[WC] Li2SOH2 [Pmn2_1] (remark: doubtful: it relaxed to a cell whose proportions differ from the given one's by over 8%): E_f = -1.2 eV atom⁻¹
[r²SCAN] ordered Mg0.75Hg0.25Se [P-43m], biaxially strained by +1.6% in the (111) plane (remark: without LO-TO splitting): highest Γ-point phonon frequency = 293 1/cm
[GGA-PBEsol] RuTiSi2 [Pmn2_1]: computed band-gap energy = 0.0 eV
[rVV10] Nb3S5Se [P3m1] (remark: without LO-TO splitting): highest Γ-point phonon frequency = 371 1/cm
[r²SCAN+D3(BJ)] ordered Ba0.5Ca0.5 [R-3m]: density of electronic states g(E) within roughly 0.2 eV on either side of the Fermi level = 1.293 states/eV per atom, mean Fermi speed = 2.825 10⁵ m/s
[r²SCAN] ZnSbAs2 [Cm]: lowest zone-center optical phonon frequency (negative if imaginary) = 61.01 1/cm
[r²SCAN+D3(BJ)] TiScNO2 [I2_12_12_1]: E_f = -2.9 eV atom⁻¹
[mBJ] PNO [P-4]: computed direct band gap = 6.169 eV
[MACE-MPA-0 (machine-learned potential)] ordered Ta0.25Nb0.75C [Pm-3m]: aggregate compressional wave velocity VP = 8.046 km s⁻¹, transverse wave speed cT in a polycrystalline solid = 4.510 km s⁻¹, ΘD (elastic) = 664.8 K
[r²SCAN+rVV10] D03 Fe3Ge, uniaxial strain ∥ [111]: +2.4%: density of electronic states g(E) within roughly 0.2 eV on either side of the Fermi level = 0.795 states/eV per atom, mean Fermi speed = 3.512 10⁵ m/s, degree of spin polarisation around EF = -52.06 %, maximum local spin moment = 2.710 μ_B, E_strain = 4.750 meV atom⁻¹, uniaxial stress (tension positive) = 5.296 GPa [experiment: unstrained Fe3Ge (Pm-3m): ordered moment 2.2 μB (for Fe, magnetization and Mossbauer spectroscopy)]
[GGA-PBEsol] BaCaSn [P4/nmm]: arithmetic mean of the Voigt and Reuss shear moduli = 16.42 GPa, VRH-averaged elastic modulus E = 41.40 GPa, elastic constant C11 = 53.63 GPa, elastic constant C12 = 9.53 GPa, elastic constant C13 = 21.00 GPa, elastic constant C33 = 50.07 GPa
[optB88-vdW] Y2Rh3Al [R-3m]: density of electronic states g(E) within roughly 0.2 eV on either side of the Fermi level = 0.448 states/eV per atom
[mBJ] ZnHg2SSe2 [Cmc21]: computed band-gap energy = 1.0 eV
[HISS] Hf3MgO4 [Pm-3m]: lowest zone-center optical phonon frequency (negative if imaginary) = -466.4 1/cm
[HSE] CaPdAg4 [F-43m], -0.5% biaxial strain in the (111) plane: computed band-gap energy = 0.0 eV
[MACE-MPA-0 (machine-learned potential)] AuSrBaP [F-43m]: lowest zone-center optical phonon frequency (negative if imaginary) = 67.99 1/cm
[HSEsol] Au2ThRb2Te4 [C2/m]: computed band-gap energy = 1.4 eV
[HSE] ZnAu2CdBa [F222] (remark: without LO-TO splitting): highest Γ-point phonon frequency = 123 1/cm
[r²SCAN] Ga2SeTe2 [Cc]: atomic volume = 30 Å³/atom
[DSH] ordered Na0.5Li0.5Cl0.5I0.5 [Cc]: computed band-gap energy = 6.8 eV
[PET-MAD-S 1.6 (machine-learned potential)] MgV5 [Cmmm] (remark: without LO-TO splitting): highest Γ-point phonon frequency = 376 1/cm
[r²SCAN] CuNbTiHf [P4mm], at the lattice parameters of HfTiNbAu: basal-plane resistivity scaling figure of merit (ρ0λ) = 6.728 10⁻¹⁶ Ω m², ρ0 × λ (∥ c) = 12.38 10⁻¹⁶ Ω m²
[SCAN] ZnPt2Ru [P4/mmm]: density of electronic states g(E) within roughly 0.2 eV on either side of the Fermi level = 0.818 states/eV per atom, mean Fermi speed = 4.079 10⁵ m/s
[DD-RSH-CAM] Ba2MgTeO6 [C2/m], on the lattice of Sr2MgTeO6: computed direct band gap = 6.214 eV
[HSE] chalcostibite copper antimony disulfide [Pnma], uniaxial strain ∥ [010]: -0.8%: computed band-gap energy = 1.7 eV [experiment: unstrained CuSbS2 (Pnma): band gap 1.5 eV (approximate)]
[r²SCAN+SOC] KAlSeTe [I212121]: atomic volume = 33 Å³/atom
[r²SCAN+SOC] Al2GaN3 [Imm2]: atomic volume = 11 Å³/atom
[evGW@r²SCAN] In2ScNaCl6 [R3]: computed band-gap energy = 6.5 eV
[PET-OMAD-S (machine-learned potential)] GaAlLaCaSi2 [C2/m]: arithmetic mean of the Voigt and Reuss shear moduli = 38.71 GPa, VRH-averaged elastic modulus E = 96.78 GPa, highest Gamma-point phonon wavenumber of the calculated cell = 430.4 1/cm, CaLaAl2Si2–CaLaGa2Si2 mixing energy (P-3m1 endmembers as reference) = -8.342 meV atom⁻¹, Hill-averaged Poisson ratio = 0.250, aggregate compressional wave velocity VP = 5.248 km s⁻¹
[HSE06+D3(BJ)] TiZr2S3H3I3 [Cm]: atomic volume = 18 Å³/atom
[LDA (VWN)] LaEr2In [P4/mmm]: net magnetic moment μ = 1.2 μB per atom
[HSE] Ag2SrTe2 [I4/mmm]: a-axis lattice constant = 4.302 Å, c = 15.12 Å, ρ = 6.629 g/cm3, mean NN distance = 3.039 Å